Computed values

* NdYBr3 (C2/m): Boltzmann equation in r²SCAN+rVV10 off-diagonal share of the lattice thermal conductivity at 300 K from r2SCAN Boltzmann transport 3.53 %, anisotropy factor κ_lat(max)/κ_lat(min) at T = 300 K from the BTE with the r2SCAN meta-GGA 3.85, minimum over directions of the lattice thermal conductivity κl at 300 K from r2SCAN Boltzmann transport 1.06 W m⁻¹ K⁻¹, r2SCAN Boltzmann-equation mean phonon linewidth relative to frequency at 300 K 1.28 %, mean phonon thermal conductivity κph at 300 K calculated using r2SCAN with van der Waals corrections 2.52 W m⁻¹ K⁻¹
* Y2Sc2Ga2O (I4/mmm): Boltzmann equation in r²SCAN off-diagonal share of the lattice thermal conductivity at 300 K from r2SCAN Boltzmann transport 0.92 %, r2SCAN Boltzmann-equation mean phonon linewidth relative to frequency at 300 K 0.92 %
* MgS (F-43m): Boltzmann equation in r²SCAN off-diagonal share of the lattice thermal conductivity at 300 K from r2SCAN Boltzmann transport 0.41 %, anisotropy factor κ_lat(max)/κ_lat(min) at T = 300 K from the BTE with the r2SCAN meta-GGA 1.00, minimum over directions of the lattice thermal conductivity κl at 300 K from r2SCAN Boltzmann transport 43.24 W m⁻¹ K⁻¹, r2SCAN Boltzmann-equation mean phonon linewidth relative to frequency at 300 K 0.63 %, BTE-calculated mean phonon thermal conductivity κph at 300 K using the r²SCAN functional 43.24 W m⁻¹ K⁻¹, mean phonon thermal conductivity κph at 300 K and 20 nm grain size calculated with the r2SCAN functional 10.19 W m⁻¹ K⁻¹
* tetragonal MgBeTe2 (#122): Boltzmann equation in r²SCAN+rVV10 off-diagonal share of the lattice thermal conductivity at 300 K from r2SCAN Boltzmann transport 0.73 %, anisotropy factor κ_lat(max)/κ_lat(min) at T = 300 K from the BTE with the r2SCAN meta-GGA 1.13, minimum over directions of the lattice thermal conductivity κl at 300 K from r2SCAN Boltzmann transport 14.19 W m⁻¹ K⁻¹, r2SCAN Boltzmann-equation mean phonon linewidth relative to frequency at 300 K 0.49 %, mean phonon thermal conductivity κph at 300 K calculated using r2SCAN with van der Waals corrections 15.38 W m⁻¹ K⁻¹
* tetragonal BaTe3 (#113): Boltzmann equation in r²SCAN+rVV10 off-diagonal share of the lattice thermal conductivity at 300 K from r2SCAN Boltzmann transport 10.38 %, anisotropy factor κ_lat(max)/κ_lat(min) at T = 300 K from the BTE with the r2SCAN meta-GGA 1.25, minimum over directions of the lattice thermal conductivity κl at 300 K from r2SCAN Boltzmann transport 0.77 W m⁻¹ K⁻¹, r2SCAN Boltzmann-equation mean phonon linewidth relative to frequency at 300 K 2.82 %, BTE-calculated mean phonon thermal conductivity κph at 300 K using the r²SCAN functional 0.84 W m⁻¹ K⁻¹
* orthorhombic LaGaO3: Boltzmann equation in r²SCAN off-diagonal share of the lattice thermal conductivity at 300 K from r2SCAN Boltzmann transport 12.66 %, anisotropy factor κ_lat(max)/κ_lat(min) at T = 300 K from the BTE with the r2SCAN meta-GGA 1.35, minimum over directions of the lattice thermal conductivity κl at 300 K from r2SCAN Boltzmann transport 3.91 W m⁻¹ K⁻¹, r2SCAN Boltzmann-equation mean phonon linewidth relative to frequency at 300 K 3.02 %, average lattice thermal conductivity at 300 K (r2SCAN) 4.72 W m⁻¹ K⁻¹
* CuIn5Te8 (P-42m): Boltzmann equation in r²SCAN+rVV10 off-diagonal share of the lattice thermal conductivity at 300 K from r2SCAN Boltzmann transport 3.77 %, anisotropy factor κ_lat(max)/κ_lat(min) at T = 300 K from the BTE with the r2SCAN meta-GGA 1.19, minimum over directions of the lattice thermal conductivity κl at 300 K from r2SCAN Boltzmann transport 2.07 W m⁻¹ K⁻¹, r2SCAN Boltzmann-equation mean phonon linewidth relative to frequency at 300 K 1.85 %, BTE-calculated mean phonon thermal conductivity κph at 300 K using the r²SCAN functional 2.33 W m⁻¹ K⁻¹
* monoclinic SrGe4O9 (#5): Boltzmann equation in r²SCAN off-diagonal share of the lattice thermal conductivity at 300 K from r2SCAN Boltzmann transport 6.81 %, anisotropy factor κ_lat(max)/κ_lat(min) at T = 300 K from the BTE with the r2SCAN meta-GGA 2.09, minimum over directions of the lattice thermal conductivity κl at 300 K from r2SCAN Boltzmann transport 3.72 W m⁻¹ K⁻¹, r2SCAN Boltzmann-equation mean phonon linewidth relative to frequency at 300 K 1.57 %, average lattice thermal conductivity at 300 K (r2SCAN) 5.31 W m⁻¹ K⁻¹
* chalcopyrite CuGaTe2: Boltzmann equation in r²SCAN off-diagonal share of the lattice thermal conductivity at 300 K from r2SCAN Boltzmann transport 1.26 %, anisotropy factor κ_lat(max)/κ_lat(min) at T = 300 K from the BTE with the r2SCAN meta-GGA 1.00, minimum over directions of the lattice thermal conductivity κl at 300 K from r2SCAN Boltzmann transport 11.71 W m⁻¹ K⁻¹, r2SCAN Boltzmann-equation mean phonon linewidth relative to frequency at 300 K 1.03 %, BTE-calculated mean phonon thermal conductivity κph at 300 K using the r²SCAN functional 11.73 W m⁻¹ K⁻¹, mean phonon thermal conductivity κph at 300 K and 20 nm grain size calculated with the r2SCAN functional 2.52 W m⁻¹ K⁻¹ [measured: thermal conductivity = 0.064 W/(cm K) (chalcopyrite)]
* La6IrO12 (R-3): Boltzmann equation in r²SCAN off-diagonal share of the lattice thermal conductivity at 300 K from r2SCAN Boltzmann transport 9.36 %, r2SCAN Boltzmann-equation mean phonon linewidth relative to frequency at 300 K 2.47 %
* orthorhombic CdAlON (#26): Boltzmann equation in r²SCAN off-diagonal share of the lattice thermal conductivity at 300 K from r2SCAN Boltzmann transport 0.55 %, anisotropy factor κ_lat(max)/κ_lat(min) at T = 300 K from the BTE with the r2SCAN meta-GGA 1.69, minimum over directions of the lattice thermal conductivity κl at 300 K from r2SCAN Boltzmann transport 15.49 W m⁻¹ K⁻¹, r2SCAN Boltzmann-equation mean phonon linewidth relative to frequency at 300 K 0.93 %, BTE-calculated mean phonon thermal conductivity κph at 300 K using the r²SCAN functional 20.48 W m⁻¹ K⁻¹
* orthorhombic Y3PtO (#63): Boltzmann equation in r²SCAN off-diagonal share of the lattice thermal conductivity at 300 K from r2SCAN Boltzmann transport 14.17 %, r2SCAN Boltzmann-equation mean phonon linewidth relative to frequency at 300 K 4.98 %
* orthorhombic Li4TiO4 (#63): Boltzmann equation in r²SCAN off-diagonal share of the lattice thermal conductivity at 300 K from r2SCAN Boltzmann transport 7.13 %, anisotropy factor κ_lat(max)/κ_lat(min) at T = 300 K from the BTE with the r2SCAN meta-GGA 1.46, minimum over directions of the lattice thermal conductivity κl at 300 K from r2SCAN Boltzmann transport 8.31 W m⁻¹ K⁻¹, r2SCAN Boltzmann-equation mean phonon linewidth relative to frequency at 300 K 2.09 %, average lattice thermal conductivity at 300 K (r2SCAN) 10.03 W m⁻¹ K⁻¹
* tetragonal AgGa5Te8 (#111): Boltzmann equation in r²SCAN+rVV10 off-diagonal share of the lattice thermal conductivity at 300 K from r2SCAN Boltzmann transport 3.66 %, anisotropy factor κ_lat(max)/κ_lat(min) at T = 300 K from the BTE with the r2SCAN meta-GGA 2.78, minimum over directions of the lattice thermal conductivity κl at 300 K from r2SCAN Boltzmann transport 1.24 W m⁻¹ K⁻¹, r2SCAN Boltzmann-equation mean phonon linewidth relative to frequency at 300 K 1.34 %, BTE-calculated mean phonon thermal conductivity κph at 300 K using the r²SCAN functional 2.70 W m⁻¹ K⁻¹ [measured: AgGa5Te8 (I41/a): thermal conductivity = 0.54 W/(m K) (polycrystal, 295 K, laser flash)]
* Ba2CaUO6 (P21/c): Boltzmann equation in r²SCAN off-diagonal share of the lattice thermal conductivity at 300 K from r2SCAN Boltzmann transport 23.26 %, anisotropy factor κ_lat(max)/κ_lat(min) at T = 300 K from the BTE with the r2SCAN meta-GGA 1.12, minimum over directions of the lattice thermal conductivity κl at 300 K from r2SCAN Boltzmann transport 1.47 W m⁻¹ K⁻¹, r2SCAN Boltzmann-equation mean phonon linewidth relative to frequency at 300 K 4.29 %, average lattice thermal conductivity at 300 K (r2SCAN) 1.56 W m⁻¹ K⁻¹
* CdBe2Se3 (Fdd2): Boltzmann equation in r²SCAN+rVV10 off-diagonal share of the lattice thermal conductivity at 300 K from r2SCAN Boltzmann transport 3.43 %, anisotropy factor κ_lat(max)/κ_lat(min) at T = 300 K from the BTE with the r2SCAN meta-GGA 1.04, minimum over directions of the lattice thermal conductivity κl at 300 K from r2SCAN Boltzmann transport 6.60 W m⁻¹ K⁻¹, r2SCAN Boltzmann-equation mean phonon linewidth relative to frequency at 300 K 0.85 %, BTE-calculated mean phonon thermal conductivity κph at 300 K using the r²SCAN functional 6.69 W m⁻¹ K⁻¹
* hexagonal CaCuAs (#194): Boltzmann equation in r²SCAN off-diagonal share of the lattice thermal conductivity at 300 K from r2SCAN Boltzmann transport 2.60 %, anisotropy factor κ_lat(max)/κ_lat(min) at T = 300 K from the BTE with the r2SCAN meta-GGA 1.89, minimum over directions of the lattice thermal conductivity κl at 300 K from r2SCAN Boltzmann transport 3.45 W m⁻¹ K⁻¹, r2SCAN Boltzmann-equation mean phonon linewidth relative to frequency at 300 K 1.37 %, BTE-calculated mean phonon thermal conductivity κph at 300 K using the r²SCAN functional 5.50 W m⁻¹ K⁻¹
* HfTeSe4 (P2/m): Boltzmann equation in r²SCAN+rVV10 off-diagonal share of the lattice thermal conductivity at 300 K from r2SCAN Boltzmann transport 3.38 %, anisotropy factor κ_lat(max)/κ_lat(min) at T = 300 K from the BTE with the r2SCAN meta-GGA 4.41, lattice thermal conductivity along the least conductive direction at 300 K (dispersion-corrected r2SCAN) 1.37 W m⁻¹ K⁻¹, mean fractional phonon linewidth ⟨Γ/ω⟩ at T = 300 K from vdW-corrected r²SCAN 3.8 %, BTE-calculated mean phonon thermal conductivity κph at 300 K using the r²SCAN functional 4.42 W m⁻¹ K⁻¹
* CaSn2O3 (Pnma): Boltzmann equation in r²SCAN off-diagonal share of the lattice thermal conductivity at 300 K from r2SCAN Boltzmann transport 6.26 %, anisotropy factor κ_lat(max)/κ_lat(min) at T = 300 K from the BTE with the r2SCAN meta-GGA 2.78, minimum over directions of the lattice thermal conductivity κl at 300 K from r2SCAN Boltzmann transport 2.70 W m⁻¹ K⁻¹, r2SCAN Boltzmann-equation mean phonon linewidth relative to frequency at 300 K 2.97 %, BTE-calculated mean phonon thermal conductivity κph at 300 K using the r²SCAN functional 4.36 W m⁻¹ K⁻¹
* monoclinic Cs4Sn2Te7 (#15): Boltzmann equation in r²SCAN+rVV10 off-diagonal share of the lattice thermal conductivity at 300 K from r2SCAN Boltzmann transport 31.00 %, anisotropy factor κ_lat(max)/κ_lat(min) at T = 300 K from the BTE with the r2SCAN meta-GGA 1.66, minimum over directions of the lattice thermal conductivity κl at 300 K from r2SCAN Boltzmann transport 0.24 W m⁻¹ K⁻¹, r2SCAN Boltzmann-equation mean phonon linewidth relative to frequency at 300 K 4.40 %, mean phonon thermal conductivity κph at 300 K calculated using r2SCAN with van der Waals corrections 0.31 W m⁻¹ K⁻¹
* orthorhombic BiGaO3 (#54): Boltzmann equation in r²SCAN off-diagonal share of the lattice thermal conductivity at 300 K from r2SCAN Boltzmann transport 15.33 %, anisotropy factor κ_lat(max)/κ_lat(min) at T = 300 K from the BTE with the r2SCAN meta-GGA 2.12, κ_lat along the lowest-conductivity axis (T = 300 K, r²SCAN) 1.89 W m⁻¹ K⁻¹, r2SCAN Boltzmann-equation mean phonon linewidth relative to frequency at 300 K 2.80 %, BTE-calculated mean phonon thermal conductivity κph at 300 K using the r²SCAN functional 3.02 W m⁻¹ K⁻¹
* cubic Ce3Pt3Sb4 (#220): Boltzmann equation in r²SCAN+rVV10 off-diagonal share of the lattice thermal conductivity at 300 K from r2SCAN Boltzmann transport 6.99 %, anisotropy factor κ_lat(max)/κ_lat(min) at T = 300 K from the BTE with the r2SCAN meta-GGA 1.00, minimum over directions of the lattice thermal conductivity κl at 300 K from r2SCAN Boltzmann transport 2.51 W m⁻¹ K⁻¹, r2SCAN Boltzmann-equation mean phonon linewidth relative to frequency at 300 K 1.07 %, BTE-calculated mean phonon thermal conductivity κph at 300 K using the r²SCAN functional 2.51 W m⁻¹ K⁻¹
* BiSbTe3 (R3m): Boltzmann equation in r²SCAN+rVV10 off-diagonal share of the lattice thermal conductivity at 300 K from r2SCAN Boltzmann transport 7.56 %, anisotropy factor κ_lat(max)/κ_lat(min) at T = 300 K from the BTE with the r2SCAN meta-GGA 2.95, minimum over directions of the lattice thermal conductivity κl at 300 K from r2SCAN Boltzmann transport 0.63 W m⁻¹ K⁻¹, r2SCAN Boltzmann-equation mean phonon linewidth relative to frequency at 300 K 2.77 %, BTE-calculated mean phonon thermal conductivity κph at 300 K using the r²SCAN functional 1.44 W m⁻¹ K⁻¹ [measured: BiSbTe3 (R-3m): thermal conductivity = 1 W/(m K) (lattice part, p-type)]
* β-Al2TiO5: Boltzmann equation in r²SCAN off-diagonal share of the lattice thermal conductivity at 300 K from r2SCAN Boltzmann transport 6.70 %, maximum-to-minimum directional phonon thermal conductivity ratio at 300 K from the r²SCAN functional 1.15, κ_lat along the lowest-conductivity axis (T = 300 K, r²SCAN) 11.61 W m⁻¹ K⁻¹, average frequency-normalised phonon broadening at 300 K at the r2SCAN level 2.4 %, BTE-calculated mean phonon thermal conductivity κph at 300 K using the r²SCAN functional 12.47 W m⁻¹ K⁻¹ [measured: thermal conductivity = 2 W/(m K) (tialite, ceramic, sintered at 1500 C, density only 2.9-3.0 g/cm3)]